formula	space group	case	experimental value	functional	V/N [Å3/atom]
Pd	Fm-3m	at 2.5 GPa	Pd (Fm-3m) at ambient pressure: volume = 14.71 Å³/atom (diffraction)	GFN1-xTB (tight binding)	15.6
alpha-quartz silica	-	(0001) biaxial strain, ε = +1.2%	unstrained SiO2 (P3221): volume = 12.55 Å³/atom (diffraction)	PBEsol	13.2
Nb<sub>3</sub>Ta<sub>3</sub>PtAl	R3, No. 146	(0001) biaxial strain, ε = +1.5%	-	PET-OMAD-S (machine-learned potential)	17.2
NaZn<sub>2</sub>Ta<sub>3</sub>O<sub>10</sub>	P4/mmm, No. 123	-	-	r²SCAN	13.9